{"formula": "In1 Sn1 V6", "sg": "Pm-3, no. 200", "xc": "SevenNet-l3i5 (machine-learned potential)", "volume [Å³/atom]": 15.5}
{"formula": "Cr3Si-type Mo3Pt", "case": "at p = 10 GPa", "xc": "DFT-PBEsol", "volume [Å³/atom]": 14.7, "measured": "Mo3Pt (Pm-3n) at ambient pressure: volume = 15.50 Å³/atom (diffraction)"}
{"formula": "Y2TaNbN4O2", "sg": "Pm", "xc": "DFT (LDA)", "remark": "doubtful", "mean electron effective mass [m_e]": 1.13}
{"formula": "Co2 Ta1", "sg": "Fd-3m, no. 227", "xc": "rVV10", "remark": "without LO-TO splitting", "highest zone-center phonon frequency [cm-1]": 364}
{"formula": "pseudowollastonite-type SrSiO3", "xc": "MACE-MPA-0 (machine-learned potential)", "volume [Å³/atom]": 15.5, "measured": "volume = 14.87 Å³/atom (293 K, diffraction)"}
{"formula": "Sc5Ga3N8", "sg": "Cmm2", "xc": "PET-OMat-S (machine-learned potential)", "shear modulus (Hill average) [GPa]": 108.3, "Young's modulus (Hill average) [GPa]": 274.0, "energy relative to the P2/m order [meV/atom]": -0.719, "Poisson's ratio (Hill average)": 0.264, "longitudinal speed of sound in a polycrystal [km/s]": 8.082, "transverse speed of sound in a polycrystal [km/s]": 4.574}
{"formula": "Mg3WN4", "sg": "C2/m", "case": "+1% biaxial strain in the (001) plane", "xc": "mTASK", "mean electron effective mass [m_e]": 1.35}
{"formula": "Cr1 I6 Mg1 Rb1", "sg": "P312, no. 149", "xc": "DFT-PBEsol", "net magnetic moment [μB/atom]": 0.33}
{"formula": "Co5 Ta1", "sg": "P-62m, no. 189", "xc": "SevenNet-l3i5 (machine-learned potential)", "shear modulus (Hill average) [GPa]": 50.20, "Young's modulus (Hill average) [GPa]": 138.8, "elastic constant C11 [GPa]": 253.2, "elastic constant C12 [GPa]": 203.7, "elastic constant C13 [GPa]": 127.0, "elastic constant C33 [GPa]": 346.0}
{"formula": "Co7 Mo3 Ti1 W2", "sg": "R3m, no. 160", "xc": "DFT-PBEsol", "formation energy [eV/atom]": -0.12}
{"formula": "K2PbSnGeSe4", "sg": "Cm", "xc": "DFT-PBEsol", "onset of strong absorption (10 per μm) [eV]": 1.458, "reflectance at 589 nm [%]": 38.49, "refractive index at 589 nm": 3.795, "extinction coefficient at 589 nm": 1.300, "refractive index at 193 nm": 1.179, "extinction coefficient at 193 nm": 1.771}
{"formula": "Ni2GeSi", "sg": "Pmc21", "xc": "DFT (LDA)", "remark": "doubtful", "density of states within about 0.2 eV of the Fermi level [states/eV per atom]": 0.267}
{"formula": "Ge4 Ni3 Pt1", "sg": "Pm, no. 6", "case": "+3% uniaxial strain parallel to [010]", "xc": "DFT (r2SCAN)", "volume [Å³/atom]": 14.2}
{"formula": "SnPo", "sg": "F-43m", "xc": "PET-MAD-S 1.6 (machine-learned potential)", "elastic constant C11 [GPa]": 28.74, "elastic constant C12 [GPa]": 24.85, "elastic constant C44 [GPa]": -0.08}
{"formula": "Cd2 K2 Sr1 Te4", "sg": "C2/m, no. 12", "case": "(010) biaxial strain, ε = -0.8%", "xc": "DFT (r2SCAN)", "volume [Å³/atom]": 36.4}
{"formula": "SnSi5C2", "sg": "Pmm2", "case": "+3.6% shear strain between [010] and [100]", "xc": "DFT (r2SCAN)", "density of states within about 0.2 eV of the Fermi level [states/eV per atom]": 0.253, "energy relative to the unstrained cell [meV/atom]": 5.074, "shear stress [GPa]": 2.982}
{"formula": "Al3 Co4 Nb1", "sg": "P4/mmm, no. 123", "xc": "PBEsol+DMFT", "theoretical band gap [eV]": 0.00}
{"formula": "ordered Cd0.2Hg0.6Mg0.2Te", "sg": "R3m, no. 160", "xc": "DFT (r2SCAN)", "volume [Å³/atom]": 35.1}
{"formula": "Cr1 O6 Sm1 Te1", "sg": "P-31c, no. 163", "xc": "PBE+U", "lattice constant a [Å]": 5.212, "lattice constant c [Å]": 10.08}
{"formula": "21R-SiC", "sg": "R3m, no. 160", "xc": "DFT-PBEsol", "mean electron effective mass [m_e]": 0.50, "measured": "SiC (phase not stated): electron mass = 0.6 m_e (mean value)"}
{"formula": "Cu1 Np1 O1 P1", "sg": "P4/nmm, no. 129", "case": "+2.4% strain along the [001] axis, no transverse cell relaxation", "xc": "DFT-PBEsol", "net magnetic moment [μB/atom]": 0.76}
{"formula": "Br1 Cl5 K2 V1", "sg": "I4mm, no. 107", "xc": "PET-OMat-S (machine-learned potential)", "volume [Å³/atom]": 28.4}
{"formula": "Al4 Co5 Ni1 Ti2", "sg": "I4/mmm, no. 139", "case": "+1.5% uniaxial strain parallel to [001]", "xc": "DFT-PBEsol", "volume [Å³/atom]": 11.9}
{"formula": "Ba2AgSbO6", "sg": "I4/m", "xc": "SevenNet-0+D3(BJ) (machine-learned potential)", "volume [Å³/atom]": 14.9}